Calculated properties

With PET-MAD-S 1.6 (machine-learned potential), we obtain for Ti4TaRu3Al2 in P4mm (remark: doubtful: it relaxed to a cell whose proportions differ from the given one's by over 8%) a mean atomic volume of 15 Å3/atom. With r²SCAN+rVV10, we obtain for rhombohedral Zr₂TaSe₆ in R-3 (remark: doubtful: it includes the strain energy of another functional's geometry) a heat of formation of -1.3 eV per atom. Calculations on a (001)-oriented surface of orthorhombic ZrPtGe in Pnma (7.7 Å slab) with HSE yield a calculated band gap of 0.0 eV. With r²SCAN+SOC, we obtain for tetragonal ScAuAg in P4/nmm a heat of formation of -0.6 eV per atom. Calculations on trigonal In₂Al₂N₃P in P3m1 with GGA-PBEsol yield a density of states within about 0.2 eV of the Fermi energy of 0.208 states/eV per atom. Calculations on a bismuth atom occupying a tellurium lattice site (site 4 of 4) in trigonal SiSb₄Te₇ in P-3m1 (substituted fraction x = 1/28) with HSE yield a calculated maximum bandgap in the neighbourhood of the Fermi energy of 0.462 eV and a calculated HOMO-LUMO gap of 0.000 eV. Calculations on neutral antisite tellurium on the selenium sublattice (next to 4 Hg) in monoclinic CdHg₅Se₂Te₄ in Cm (36-atom cell, chemical potentials of the pure elements) with r²SCAN (remark: doubtful: it includes the strain energy of another functional's geometry) yield an energy of formation of 0.2 eV. With HSE, we obtain for the (010) surface of CuGeO3 in P21/c (10.1 Å film) a valence band maximum below the vacuum level of 8.1 eV. Calculations on tetragonal TiRuAl₅ in P4/mmm with r²SCAN+SOC yield a density of states within about 0.4 eV of the Fermi energy of 0.401 states/eV per atom. With HSE, we obtain for the (10-10) surface of Ca3RhIn3Ge2 in P-62m (6.3 Å film) a calculated band gap of 0.0 eV. With r²SCAN, we obtain for a (11-20)-oriented surface of rhombohedral HgZnO₂ in R-3m (9.6 Å slab) an average nearest-neighbor distance ⟨d_NN⟩ of 1.982 Å, an extent of the slab's atomic coordinates along the surface normal of 8.243 Å and a shortest interatomic distance d_min of 1.939 Å. Calculations on a (010)-oriented surface of orthorhombic PbSnS₂ in Pmmn (8.8 Å slab) with WC (remark: doubtful: it includes the strain energy of another functional's geometry) yield a γ_surf of 0.3 J/m². With GGA-PBEsol, we obtain for a zinc atom occupying a germanium lattice site (next to 1 Ge, 2 Ir and 1 Rh) in orthorhombic Ca₂IrRhGe₄ in Amm2 (substituted fraction x = 1/16) a substitutional energy of 0.3 eV. With OFR2, we obtain for tetragonal Hf₂Cu₂SnSiAs₂ in P-4m2 a calculated band gap of 0.0 eV. Calculations on a (100)-oriented surface of tetragonal MgPt₅Ag₂ in I4/mmm (7.9 Å slab) with vdW-DF3-opt1 (remark: doubtful: it includes the strain energy of another functional's geometry) yield a γ_surf of 1.9 J/m². With LDA, we obtain for a (100)-oriented surface of tetragonal Rb₃O₄F in I4/mmm (10.1 Å slab) a γ_surf of 0.4 J/m². With HSEsol, we obtain for a (110)-oriented surface of tetragonal Ag₅Al₂ in I4/mmm (8.7 Å slab) a density of states within about 0.2 eV of the Fermi energy of 0.235 states/eV per atom. Calculations on a neutral C interstitial in Si15C in Cmm2 (32-atom cell, Si-rich) with SevenNet-l3i5 (machine-learned potential) yield an energy of formation of 0.4 eV. With PET-OMAD-S (machine-learned potential), we obtain for a neutral vacancy on the silicon sublattice (site 4 of 5) in orthorhombic SiSn in Imm2 (30-atom supercell, Sn-rich conditions) an energy of formation of 1.3 eV. Calculations on a neutral vacancy on the silver sublattice in rhombohedral Na₂AgSbBr₆ in R3 (40-atom cell, chemical potentials of the pure elements) with r²SCAN yield an energy of formation of 0.9 eV. Calculations on a (101)-oriented surface of tetragonal Rh₅Ni₄ in I4/mmm (13.2 Å slab) with r²SCAN+rVV10 yield a magnetic moment of 0.9 μ_B/atom. Measurements on Au5Sn (R32) find a volume of 17.88 Å³/atom (diffraction). Calculations on ζ′-Au₅Sn with r²SCAN+SOC yield a mean atomic volume of 18 Å3/atom. Calculations on HfCuGe2 in P4/nmm with vdW-DF3-opt1 yield a density of states within about 0.2 eV of the Fermi energy of 0.390 states/eV per atom. With DSH, we obtain for a strontium atom occupying a scandium lattice site in tetragonal Ba₂Sc₂O₅ in P4/mmm (substituted fraction x = 1/8) a calculated maximum bandgap in the neighbourhood of the Fermi energy of 2.464 eV, a calculated HOMO-LUMO gap of 1.383 eV, a cell spin magnetic moment of 1 μB and a largest local magnetic moment (spin contribution) of 0.262 μB. Calculations on neutral antisite selenium on the tellurium sublattice (site 1 of 3) in monoclinic Pt₃SSe₂Te₃ in Cm (27-atom cell, chemical potentials of the pure elements) with r²SCAN+rVV10 yield an energy of formation of 0.0 eV. With r²SCAN+D3(BJ), we obtain for Ag11AuSn4 in Pm (far pair) (remark: doubtful) a density of states within about 0.4 eV of the Fermi energy of 0.276 states/eV per atom. With r²SCAN, we obtain for a gallium atom occupying a tungsten lattice site in monoclinic NiWO₄ in P2/c (substituted fraction x = 1/4) (remark: not the ground state) a substitutional energy of 5.9 eV. Calculations on a (010)-oriented surface of orthorhombic Sr₂CaIr in Pnma (14.5 Å slab) with r²SCAN yield a density of states within about 0.2 eV of the Fermi energy of 0.420 states/eV per atom. Calculations on a neutral vacancy on the rhodium sublattice in monoclinic Y₆RhZn in C2/m (32-atom cell, chemical potentials of the pure elements) with GGA-PBEsol yield an energy of formation of 2.1 eV. Calculations on ZrTiSe2Te2 in Pm with LDA (remark: doubtful: it includes the strain energy of another functional's geometry) yield a heat of formation of -1.0 eV per atom. With r²SCAN+rVV10, we obtain for a neutral vacancy on the gold sublattice (12-fold site) in tetragonal CaAu₆Ge₂ in P4/mmm (36-atom cell, chemical potentials of the pure elements) (remark: doubtful) an energy of formation of 0.4 eV. With GGA-PBEsol, we obtain for the (100) surface of Ge5Si3C2 in Imm2 (3.6 Å film) a γ_surf of 1.0 J/m².